compound & space group & system & functional & remark & result & experiment \\
\hline
tetragonal Ir2 Rh1 Ta1 & P4/mmm, no. 123 & - & PBEsol & - & DOS near E$_F$ (about ±0.2 eV) 0.397 states/eV per atom; ⟨v$_F$⟩ 6.019 10⁵ m/s; Drude plasma energy ħω_p averaged over directions 5.442 eV; ab-plane unscreened plasma frequency 5.559 eV; Drude plasma energy ħω_p along the c axis 5.199 eV; bulk resistivity × MFP, directional mean 11.70 10⁻¹⁶ Ω m² & - \\
rhombohedral Mg4 Mn1 O5 & R$\bar{3}$m, no. 166 & uniaxial strain ε = +1.6% along [0001] & PBE & - & largest local magnetic moment (spin contribution) 4.436 μB; ΔE vs. the undeformed cell 2.208 meV per atom; uniaxial tensile stress (negative in compression) 4.704 GPa & - \\
Cu & Fm-3m & - & AM05 & - & bulk modulus B 164 GPa & bulk modulus = 140 GPa (fcc) \\
orthorhombic Au1 Cr1 Fe1 Pt1 & Pmm2, no. 25 & - & PBEsol & - & mean atomic volume 14.2 A^3/atom & - \\
orthorhombic Co1 Ni1 Si2 & Pmn2$_1$, no. 31 & biaxial ε$_∥$ = -1.5%, (100) plane & PBEsol & - & DOS near E$_F$ (about ±0.2 eV) 0.307 states/eV per atom; ΔE vs. the undeformed cell 1.809 meV per atom; direction-averaged in-plane stress σ$_{ip}$ (positive for tension) -1.399 GPa & - \\
orthorhombic Ge2 N2 O1 & Cmc2$_1$, no. 36 & biaxial ε$_∥$ = +2%, (001) plane & mBJ & - & theoretical E$_{gap}$ 3.72 eV & - \\
monoclinic Ge3 Si7 Sn2 & Cm, no. 8 & under uniaxial strain of +3% in the [001] direction, other dimensions fixed & PET-MAD-S 1.6 (machine-learned potential) & - & ΔE vs. the undeformed cell 9.729 meV per atom; uniaxial tensile stress (negative in compression) 4.370 GPa & - \\
tetragonal Fe2 Ni1 Ru2 & I4mm, no. 107 & - & PET-OMat-S (machine-learned potential) & - & mean atomic volume 12.5 A^3/atom & - \\
PtSe2 & - & sheet & PBE & - & CBM depth below vacuum 4.35 eV & - \\
calcite-type vanadium(III) borate & - & biaxial ε$_∥$ = +0.5%, (0001) plane & SCAN & - & magnetic moment per atom 0.40 μB per atom & unstrained VBO3 (R-3c): net moment = 0.362 μB/atom (from static magnetisation) \\
trigonal Au2 Ga2 S1 Se3 & P3m1, no. 156 & - & r2SCAN+D4 & - & DOS near E$_F$ (about ±0.2 eV) 0.286 states/eV per atom & - \\
orthorhombic Hf1 Nb2 W2 Zr1 & Pmma, no. 51 & keeping the HfZrV$_2$W$_2$ lattice & LDA & - & DOS near E$_F$ (about ±0.4 eV) 0.758 states/eV per atom & - \\
trigonal Si3 Sn1 & P3m1, no. 156 & - & CHGNet 0.3.0 (machine-learned potential) & - & mean atomic volume 23.8 A^3/atom & - \\
rhombohedral AgSbS$_2$ (silver antimony disulfide) & R3m, no. 160 & - & PBE0 & - & theoretical smallest direct gap 2.186 eV & AgSbS2 (miargyrite, monoclinic, Cc): band gap = 1.72 eV (powder, diffuse reflectance spectroscopy) \\
rhombohedral C1 Ga1 Ge1 Ta1 & R3m, no. 160 & - & PBE & - & DOS near E$_F$ (about ±0.2 eV) 0.387 states/eV per atom; ⟨v$_F$⟩ 6.794 10⁵ m/s & - \\
tetragonal NbH (niobium monohydride) & I4/mmm, no. 139 & biaxial ε$_∥$ = +1.5%, (001) plane & r2SCAN & - & wavenumber of the lowest-lying optical phonon at the Brillouin zone centre (negative if imaginary) -482.9 1/cm & - \\
hexagonal GaP (gallium monophosphide) & P$\bar{6}$m2, no. 187 & - & MS2 & - & mean atomic volume 17.4 A^3/atom & GaP (F-43m): volume = 20.24 Å³/atom (diffraction) \\
Ba2CaWS6 & I4/m & +3% biaxial strain in the (100) plane, other dimensions held & PBEsol & doubtful & ΔE vs. the undeformed cell 17.16 meV per atom & - \\
trigonal Mg1 S1 Se1 Zn1 & P3m1, no. 156 & (0001) plane strained biaxially by +3%, remaining dimensions unchanged & PET-OMAD-S (machine-learned potential) & - & ΔE vs. the undeformed cell 15.31 meV per atom; direction-averaged in-plane stress σ$_{ip}$ (positive for tension) 3.401 GPa & - \\
TiHf2NbC4 & C2/m & - & PBEsol & - & DOS near E$_F$ (about ±0.2 eV) 0.235 states/eV per atom & - \\
monoclinic Pt1 Se4 V1 & P2/m, no. 10 & - & PBE+D3(BJ) & - & unit-cell parameter a 5.351 Å; b-axis lattice constant 3.571 Å; lattice parameter c 6.292 Å; crystal density 7.761 g/cm^3; ⟨d$_{NN}$⟩ 2.506 Å; interaxial angle β in the conventional cell 90.25 degrees & - \\
cubic Ba$_2$AlTaO$_6$ (barium aluminum tantalate) & Fm$\bar{3}$m, no. 225 & - & LDA & doubtful: it includes the strain energy of another functional's geometry & ΔE$_f$ -3.54 eV per atom & - \\
tetragonal Ba1 Hf4 O12 Pb1 Sr2 & I4/mmm, no. 139 & - & PBE & doubtful & direction-averaged hole mass m$_h$ (harmonic mean) 1.433 mₑ & - \\
rhombohedral C5 Hf2 Si3 & R3m, no. 160 & - & MACE-MPA-0 (machine-learned potential) & without LO-TO splitting & highest-frequency Γ mode without LO–TO splitting 776 1/cm & - \\
tetragonal CrB & I41/amd & - & PBE & - & ΔE$_f$ -0.53 eV per atom & CrB (orthorhombic, Cmcm): formation enthalpy = -75.4 kJ/mol \\
monoclinic C3 Nb4 V2 & C2/m, no. 12 & - & LAK & - & DOS near E$_F$ (about ±0.2 eV) 0.362 states/eV per atom & - \\
Sn3Pb3Si2 & Pmm2 & - & LDA & - & DOS near E$_F$ (about ±0.2 eV) 0.191 states/eV per atom & - \\
cubic Fe1 Ru2 V1 & Fm$\bar{3}$m, no. 225 & - & SevenNet-l3i5 (machine-learned potential) & - & mean atomic volume 13.5 A^3/atom & - \\
orthorhombic O2 Pb1 Sn1 & Pma2, no. 28 & - & LDA & - & theoretical smallest direct gap 1.786 eV & - \\
MnAs & P63/mmc & started as wurtzite & PBEsol & not the ground state & DOS near E$_F$ (about ±0.2 eV) 0.965 states/eV per atom; spin polarisation in the vicinity of the Fermi level -20.98 %; largest local magnetic moment (spin contribution) 3.120 μB; energy relative to the Pnma phase 439.5 meV per atom & ordered moment = 2.7 μB (powder, for Mn, 293 K, form factor extrapolated to H = 0, neutron diffraction) \\
trigonal S1 Se1 Zn2 & P3m1, no. 156 & under uniaxial strain of +3% in the [11$\bar{2}$0] direction, other dimensions fixed & PBEsol & - & direction-averaged hole mass m$_h$ (harmonic mean) 0.351 mₑ; ΔE vs. the undeformed cell 5.987 meV per atom; uniaxial tensile stress (negative in compression) 3.223 GPa & - \\
La2Cl3I3 & Amm2 & +0.75% uniaxial strain along [100] & HSEsol & - & theoretical smallest direct gap 2.729 eV & - \\